DFT results

When tetragonal ordered GaP0.5Sb0.5 (No. 115) is calculated with DFT (r2SCAN), the shear modulus (VRH average) is 43.13 GPa, the Hill-averaged Young's modulus is 106.9 GPa, the elastic stiffness coefficient c11 is 134.0 GPa, the elastic stiffness coefficient c12 is 23.04 GPa and the elastic stiffness coefficient c13 is 47.49 GPa.
We ran MEAM (force field) on orthorhombic Mn2FeCo (No. 25) and found that its shear modulus (VRH average) is 50.35 GPa, its Hill-averaged Young's modulus is 137.4 GPa, its Poisson's ratio from the Hill-averaged bulk and shear moduli is 0.364, its polycrystalline P-wave velocity is 5.458 km s⁻¹, its aggregate shear-wave velocity V_S is 2.520 km s⁻¹ and its Debye temperature from elastic wave velocities is 371.6 K.
We ran DFT (PBE) on tetragonal Ba2TiSnO6 (No. 123) and found that its shear modulus (VRH average) is 95.70 GPa, its Hill-averaged Young's modulus is 236.2 GPa, its elastic stiffness coefficient c11 is 262.4 GPa, its elastic stiffness coefficient c12 is 89.13 GPa and its elastic stiffness coefficient c13 is 90.36 GPa.
We ran r2SCAN+D3(BJ) on tetragonal ordered HgS0.5Se0.5 (No. 115) and found that its shear modulus (VRH average) is 11.69 GPa, its Hill-averaged Young's modulus is 32.81 GPa, its elastic stiffness coefficient c11 is 80.51 GPa, its elastic stiffness coefficient c12 is 37.70 GPa, its elastic stiffness coefficient c13 is 52.23 GPa and its elastic stiffness coefficient c33 is 66.26 GPa.
We ran MACE-MPA-0 (machine-learned potential) on trigonal ordered Sn0.5Si0.5O2 (No. 164) and found that its shear modulus (VRH average) is 14.28 GPa, its Hill-averaged Young's modulus is 40.69 GPa, its elastic stiffness coefficient c11 is 114.9 GPa, its elastic stiffness coefficient c12 is 62.88 GPa, its elastic stiffness coefficient c13 is 69.98 GPa and its elastic stiffness coefficient c33 is 208.4 GPa.
We ran MACE-MPA-0 (machine-learned potential) on Ba2ZrSnO6 (Fm-3m) and found that its shear modulus (VRH average) is 83.54 GPa, its Hill-averaged Young's modulus is 209.2 GPa, its elastic stiffness coefficient c11 is 259.7 GPa, its elastic stiffness coefficient c12 is 81.24 GPa, its elastic stiffness coefficient c44 is 79.96 GPa and its Poisson's ratio from the Hill-averaged bulk and shear moduli is 0.252.
We ran PET-OMat-S (machine-learned potential) on hexagonal TaWCN (No. 174) and found that its shear modulus (VRH average) is 147.9 GPa, its Hill-averaged Young's modulus is 382.7 GPa, its elastic stiffness coefficient c11 is 477.2 GPa, its elastic stiffness coefficient c12 is 253.9 GPa, its elastic stiffness coefficient c13 is 168.3 GPa and its elastic stiffness coefficient c33 is 657.3 GPa.
We ran Stillinger-Weber (force field) on wurtzite CdTe (P63mc) and found that its shear modulus (VRH average) is 19.95 GPa, its Hill-averaged Young's modulus is 51.77 GPa, its elastic stiffness coefficient c11 is 70.60 GPa, its elastic stiffness coefficient c12 is 30.37 GPa, its elastic stiffness coefficient c13 is 26.96 GPa and its elastic stiffness coefficient c33 is 74.10 GPa. Measurements on CdTe (F-43m) find a shear modulus of 14.2 GPa and a Young's modulus of 36.5 GPa (polycrystal, 298 K, hot-pressed).
We ran MACE-MPA-0 (machine-learned potential) on trigonal CuZnO2 (No. 156) and found that its shear modulus (VRH average) is 23.14 GPa, its Hill-averaged Young's modulus is 65.42 GPa, its elastic stiffness coefficient c11 is 164.3 GPa, its elastic stiffness coefficient c12 is 123.5 GPa, its elastic stiffness coefficient c13 is 96.90 GPa and its elastic stiffness coefficient c33 is 173.0 GPa.
We ran PET-OMat-S+D3(BJ) (machine-learned potential) on trigonal ordered InSe0.75S0.25 (No. 156) and found that its shear modulus (VRH average) is 13.81 GPa, its Hill-averaged Young's modulus is 35.45 GPa, its elastic stiffness coefficient c11 is 62.94 GPa, its elastic stiffness coefficient c12 is 21.59 GPa, its elastic stiffness coefficient c13 is 12.70 GPa and its elastic stiffness coefficient c33 is 37.10 GPa.
When CuIn2Al3O8 (Cm) is calculated with MACE-MPA-0 (machine-learned potential), the shear modulus (VRH average) is 59.71 GPa and the Hill-averaged Young's modulus is 159.1 GPa.
We ran MACE-MPA-0 (machine-learned potential) on orthorhombic Ba2LaCu2BiO7 (No. 25) and found that its shear modulus (VRH average) is 46.11 GPa, its Hill-averaged Young's modulus is 119.0 GPa, its Poisson's ratio from the Hill-averaged bulk and shear moduli is 0.290, its polycrystalline P-wave velocity is 4.713 km s⁻¹, its aggregate shear-wave velocity V_S is 2.563 km s⁻¹ and its Debye temperature from elastic wave velocities is 340.1 K.
We ran GFN1-xTB (tight binding) on SnGe (F-43m) and found that its shear modulus (VRH average) is 22.60 GPa, its Hill-averaged Young's modulus is 60.76 GPa, its elastic stiffness coefficient c11 is 86.25 GPa, its elastic stiffness coefficient c12 is 54.31 GPa and its elastic stiffness coefficient c44 is 28.53 GPa.
We ran PET-OMat-S (machine-learned potential) on Cu3Zn2Al (P4/mmm) and found that its shear modulus (VRH average) is 36.01 GPa, its Hill-averaged Young's modulus is 97.99 GPa, its elastic stiffness coefficient c11 is 126.0 GPa, its elastic stiffness coefficient c12 is 114.0 GPa, its elastic stiffness coefficient c13 is 110.5 GPa and its elastic stiffness coefficient c33 is 133.9 GPa.
When tetragonal CoMnSb (No. 119) is calculated with MACE-MPA-0 (machine-learned potential) (remark: not the ground state), the shear modulus (VRH average) is 59.21 GPa, the Hill-averaged Young's modulus is 151.8 GPa, the maximum zone-centre vibrational frequency of the computational cell is 224.0 cm^-1, the Poisson's ratio from the Hill-averaged bulk and shear moduli is 0.282, the polycrystalline P-wave velocity is 5.014 km s⁻¹ and the aggregate shear-wave velocity V_S is 2.763 km s⁻¹.
When tetragonal La2Ti3AuSi4 (No. 115) is calculated with SevenNet-0 (machine-learned potential), the shear modulus (VRH average) is 34.98 GPa, the Hill-averaged Young's modulus is 94.67 GPa, the elastic stiffness coefficient c11 is 132.9 GPa, the elastic stiffness coefficient c12 is 88.61 GPa, the elastic stiffness coefficient c13 is 89.83 GPa and the elastic stiffness coefficient c33 is 173.6 GPa.
We ran MACE-MPA-0 (machine-learned potential) on tetragonal Ba3CaSb2O (No. 123) and found that its shear modulus (VRH average) is 6.58 GPa, its Hill-averaged Young's modulus is 18.26 GPa, its elastic stiffness coefficient c11 is 33.17 GPa, its elastic stiffness coefficient c12 is 18.48 GPa, its elastic stiffness coefficient c13 is 13.44 GPa and its elastic stiffness coefficient c33 is 105.4 GPa.
We ran DFT (PBE) on Cs2PtI6 (Fm-3m) and found that its shear modulus (VRH average) is 6.45 GPa, its Hill-averaged Young's modulus is 16.73 GPa, its elastic stiffness coefficient c11 is 19.43 GPa, its elastic stiffness coefficient c12 is 10.89 GPa and its elastic stiffness coefficient c44 is 8.50 GPa.
We ran PET-MAD-S 1.6 (machine-learned potential) on ZrAlB4 (Pmmm) and found that its shear modulus (VRH average) is 106.5 GPa, its Hill-averaged Young's modulus is 266.7 GPa, its Poisson's ratio from the Hill-averaged bulk and shear moduli is 0.252, its polycrystalline P-wave velocity is 8.333 km s⁻¹, its aggregate shear-wave velocity V_S is 4.796 km s⁻¹ and its Debye temperature from elastic wave velocities is 744.7 K.
When Hg2STe (P3m1) is calculated with DFT-LDA, the shear modulus (VRH average) is 10.71 GPa, the Hill-averaged Young's modulus is 30.24 GPa, the elastic stiffness coefficient c11 is 71.11 GPa, the elastic stiffness coefficient c33 is 87.59 GPa, the elastic stiffness coefficient c44 is 9.83 GPa and the aggregate shear-wave velocity V_S is 1.158 km s⁻¹.
We ran PET-OMat-S (machine-learned potential) on Cd3S2Se (P-3m1) and found that its shear modulus (VRH average) is 32.32 GPa, its Hill-averaged Young's modulus is 83.47 GPa, its elastic stiffness coefficient c11 is 109.0 GPa, its elastic stiffness coefficient c12 is 45.76 GPa, its elastic stiffness coefficient c13 is 45.44 GPa and its elastic stiffness coefficient c33 is 108.3 GPa.
When perovskite KMgF3 (Pm-3m) is calculated with DFT (r2SCAN), the shear modulus (VRH average) is 53.12 GPa, the Hill-averaged Young's modulus is 130.7 GPa, the elastic stiffness coefficient c11 is 154.4 GPa, the elastic stiffness coefficient c12 is 44.16 GPa and the elastic stiffness coefficient c44 is 51.81 GPa. Experimentally, it has a shear modulus of 48.8 GPa, a C11 of 138.5 GPa (298 K, ultrasonic pulse superposition), a C12 of 43.6 GPa and a C44 of 49.83 GPa.
We ran PET-OMat-S (machine-learned potential) on rhombohedral Ga5AlN6 (No. 146) and found that its shear modulus (VRH average) is 115.0 GPa, its Hill-averaged Young's modulus is 282.0 GPa, its elastic stiffness coefficient c11 is 337.8 GPa, its elastic stiffness coefficient c12 is 104.4 GPa, its elastic stiffness coefficient c13 is 74.09 GPa and its elastic stiffness coefficient c33 is 365.7 GPa.
When zinc aluminate spinel is calculated with SevenNet-l3i5 (machine-learned potential), the shear modulus (VRH average) is 95.72 GPa, the Hill-averaged Young's modulus is 246.2 GPa, the elastic stiffness coefficient c11 is 270.1 GPa, the elastic stiffness coefficient c12 is 152.1 GPa, the elastic stiffness coefficient c44 is 132.4 GPa and the Poisson's ratio from the Hill-averaged bulk and shear moduli is 0.286. In experiments on ZnAl2O4 (Fd-3m), the shear modulus is 95.1 GPa (gahnite, Voigt-Reuss-Hill average, Brillouin scattering), the Young's modulus is 242 GPa (spinel, ceramic, fully dense), the C11 is 295 GPa (spinel, single crystal, 298 K, Brillouin scattering), the C12 is 163 GPa (spinel, single crystal, 298 K, Brillouin scattering) and the C44 is 139 GPa (spinel, single crystal, 298 K, Brillouin scattering).